Computed values

According to LAK, Ni8Zn3Hg3Ge2 (Amm2) has a cell volume per atom of 14.2 Å³/atom. At the DFT-r2SCAN level, Hf1 Se4 Sr2 (P21/m, monoclinic) shows a cell volume per atom of 30.9 Å³/atom. According to SG4, LuGaC (P21/m) has a cell volume per atom of 14.7 Å³/atom. According to DFT-r2SCAN, Bi5 La6 Sb1 (C2/m, monoclinic) has a cell volume per atom of 36.7 Å³/atom. According to DFT (LDA), calcium monophosphide (P-62m, hexagonal) has a cell volume per atom of 22.6 Å³/atom. At the MACE-MPA-0 (machine-learned potential) level, Bi2C3N6 (R-3c) shows a cell volume per atom of 17.7 Å³/atom. At the DFT-PBEsol level, S8 Se1 Te1 Y8 (P-1, triclinic) shows a cell volume per atom of 24.1 Å³/atom. According to DFT-r2SCAN, Cs2 Ni3 Te4 (Fmmm, orthorhombic) has a cell volume per atom of 32.1 Å³/atom. At the DFT-r2SCAN level, Pd1 V5 (C2/m, monoclinic) shows a cell volume per atom of 13.4 Å³/atom. At the DFT-PBEsol level, Ag1 Cu2 Li1 Se4 Zr1 (P-42m, tetragonal) shows a cell volume per atom of 22.2 Å³/atom. At the DFT-PBEsol level, NbMoRuC (P-6m2) shows a cell volume per atom of 13.1 Å³/atom. According to DFT-r2SCAN, Ag1 Au1 Ni7 Pd1 Sr2 (P-6m2, hexagonal) has a cell volume per atom of 16.1 Å³/atom. According to DFT-PBEsol, YSc5Rh3Pd3 (Imm2) has a cell volume per atom of 17.3 Å³/atom. According to DFT-HSE06, magnesium orthogermanate (Cmc21, orthorhombic) has a cell volume per atom of 9.3 Å³/atom. When Mg2GeO4 (Fd-3m) is measured, the volume is 10.01 Å³/atom (diffraction). At the DFT-r2SCAN level, sodium sulfhydrate (R3m, rhombohedral) shows a cell volume per atom of 16.9 Å³/atom. According to DFT-r2SCAN, Ag1 Cu1 Mg1 (P4/nmm, tetragonal) has a cell volume per atom of 15.8 Å³/atom. According to PET-OMat-S (machine-learned potential), Co1 Fe1 Mn2 Ni2 Pd2 (P2/m, monoclinic) has a cell volume per atom of 12.6 Å³/atom. At the DFT-r2SCAN level, Ag4 Cu3 Pd3 (Cmmm, orthorhombic) shows a cell volume per atom of 14.9 Å³/atom. According to DFT-PBEsol, ordered Cd0.6Zn0.4S (C2, monoclinic) has a cell volume per atom of 22.3 Å³/atom. According to DFT-PBEsol, ytterbium dodecaboride (Fm-3m, cubic) has a cell volume per atom of 7.9 Å³/atom. In experiments on YbB12 (Fm-3m), the volume is 7.98 Å³/atom (120 K, diffraction). According to r2SCAN+D3(BJ), Hf1 Nb1 S1 Se1 Te2 (P1, triclinic) has a cell volume per atom of 25.5 Å³/atom. At the DFT-PBEsol level, Fr6Rb2Cu5Ag3 (Fmmm) shows a cell volume per atom of 37.5 Å³/atom. At the DFT-r2SCAN level, Cs2RbScF6 (Fm-3m) shows a cell volume per atom of 20.6 Å³/atom. At the r2SCAN+D3(BJ) level, Bi3 Se4 (R-3m, rhombohedral) shows a cell volume per atom of 29.1 Å³/atom. When it is measured, the volume is 29.67 Å³/atom (diffraction). At the DFT-r2SCAN level, Pb4 S5 Se2 Sn4 Te1 (Immm, orthorhombic) shows a cell volume per atom of 27.3 Å³/atom. According to DFT-PBEsol, AgInTe2 (Pna21) has a cell volume per atom of 33.0 Å³/atom. In the lab, AgInTe2 (I-42d) shows a volume of 33.02 Å³/atom (diffraction). According to DFT-HSE06, Co2Ni3Al5 (C2/m) has a cell volume per atom of 11.5 Å³/atom. At the r2SCAN+rVV10 level, LaZrNi2Ge2 (P-3m1) shows a cell volume per atom of 18.2 Å³/atom. According to DFT-PBEsol, MgYbGa4 (P-6m2) has a cell volume per atom of 18.6 Å³/atom. At the DFT-r2SCAN level, RhSn (P63/mmc) shows a cell volume per atom of 19.0 Å³/atom. As measured, RhSn (P213) has a volume of 16.90 Å³/atom (diffraction). At the r2SCAN+D3(BJ)-ATM level, Y2CBr2 (R-3m) shows a cell volume per atom of 23.8 Å³/atom. At the DFT-PBEsol level, Ca1 Sn2 Te3 (P-3m1, trigonal) shows a cell volume per atom of 31.5 Å³/atom.